DFT results

crystal & symmetry & method & cell volume per atom [Å3/atom] & measured \\
\hline
NaFeN & P42/mmc, No. 131 & r2SCAN & 14.0 & - \\
Ca2P2Se6 & P21/c, No. 14 & r2SCAN+rVV10 & 24.7 & volume = 24.90 Å³/atom (diffraction) \\
Y2Ti2O5S2 (YTOS) & I4/mmm, No. 139 & r2SCAN & 14.8 & - \\
SrCaBiS4 & P-1, No. 2 & r2SCAN+rVV10 & 25.0 & - \\
MgNiCuSb & F-43m, No. 216 & r2SCAN & 15.2 & - \\
NaCrTe & P4/nmm & r2SCAN+rVV10 & 24.1 & - \\
U4BeSi3 & Cmc21, No. 36 & r2SCAN & 18.1 & - \\
HgFe2Se2 & I4/mmm, No. 139 & PBEsol & 20.5 & - \\
K3InP2 & Ibam, No. 72 & r2SCAN & 31.6 & - \\
RbAuF4 (rubidium tetrafluoroaurate) & P42/m, No. 84 & PBE0 & 29.6 & RbAuF4 (I4/mcm): volume = 18.86 Å³/atom (diffraction) \\
Mo4B2C3 & P63/mmc & r2SCAN & 10.1 & - \\
Zr3Al4C6 & R-3m, No. 166 & PBE & 12.3 & Zr3Al4C6 (R3m): volume = 11.97 Å³/atom (diffraction) \\